trigonal ordered Cd0.5Hg0.5Se0.5Te0.5 in P3m1, No. 156; MACE-MPA-0 (machine-learned potential); C44 10.93 GPa; Voigt-Reuss-Hill Poisson ratio ν_VRH 0.341; isotropic aggregate VP 2.860 km/s; polycrystalline shear wave velocity 1.406 km/s; ΘD (elastic) 145.3 K
fcc Al; LDA; C44 38.00 GPa; Voigt-Reuss-Hill Poisson ratio ν_VRH 0.310; isotropic aggregate VP 6.788 km/s; polycrystalline shear wave velocity 3.562 km/s; ΘD (elastic) 474.3 K [expt.: C44 28.5 GPa (single crystal, 293 K, ultrasonic), Poisson's ratio 0.34 (bulk), longitudinal speed of sound 6.42 km/s (approximate), transverse speed of sound 3.04 km/s (approximate), Debye temperature 428 K (low-temperature value)]
trigonal Nb-Al-Mo compound NbAlMo in P3m1, No. 156; MACE-MPA-0 (machine-learned potential); C44 43.61 GPa; Voigt-Reuss-Hill Poisson ratio ν_VRH 0.367; isotropic aggregate VP 6.001 km/s; polycrystalline shear wave velocity 2.749 km/s; ΘD (elastic) 363.9 K
CuInTe2 in R-3m; PET-OMat-S (machine-learned potential); C44 29.09 GPa; Voigt-Reuss-Hill Poisson ratio ν_VRH 0.352; isotropic aggregate VP 3.394 km/s; polycrystalline shear wave velocity 1.623 km/s; ΘD (elastic) 185.3 K [expt.: CuInTe2 (I-42d): longitudinal speed of sound 3.516 km/s (polycrystal, 295 K, ultrasonic pulse-echo), transverse speed of sound 1.853 km/s (polycrystal, 295 K, ultrasonic pulse-echo), Debye temperature 195 K (calorimetric, specific heat); CuInTe2 (I-42d): Poisson's ratio 0.313]
trigonal Ga6P3As2Sb in P3m1, No. 156; GFN1-xTB (tight binding); C44 24.46 GPa; Voigt-Reuss-Hill Poisson ratio ν_VRH 0.300; empirically estimated Vickers hardness 4.365 GPa; isotropic aggregate VP 4.739 km/s; polycrystalline shear wave velocity 2.530 km/s; ΘD (elastic) 291.8 K
trigonal lead mercury telluride PbHgTe2 in P3m1, No. 156; SevenNet-l3i5 (machine-learned potential); C44 0.75 GPa; Voigt-Reuss-Hill Poisson ratio ν_VRH 0.434
tetragonal In2AlNSb2 in I-4m2, No. 119; PET-OMAD-S (machine-learned potential); C44 29.99 GPa; Voigt-Reuss-Hill Poisson ratio ν_VRH 0.337; empirically estimated Vickers hardness 3.521 GPa; isotropic aggregate VP 4.097 km/s; polycrystalline shear wave velocity 2.034 km/s; ΘD (elastic) 231.7 K
Mn6FeNi7 in P4/mmm; SevenNet-0 (machine-learned potential) (remark: doubtful: it relaxed to a cell whose proportions differ from the given one's by over 8%); C44 65.04 GPa; Voigt-Reuss-Hill Poisson ratio ν_VRH 0.396; isotropic aggregate VP 4.802 km/s; polycrystalline shear wave velocity 1.991 km/s; ΘD (elastic) 291.1 K